Simulation summary

Calculations on a nanosheet of boron phosphide (BP) [P-6m2] (2 layers) with r²SCAN yield a calculated E_gap of 0.97 eV. As measured, bulk BP (F-43m) has a band gap of 2.0 eV (300 K). With GGA-PBE, we obtain for rutile-type zirconia(001) (8.1 Å film) a calculated E_gap of 2.89 eV. Experimentally, bulk ZrO2 (phase not stated) has a band gap of 5.8 eV.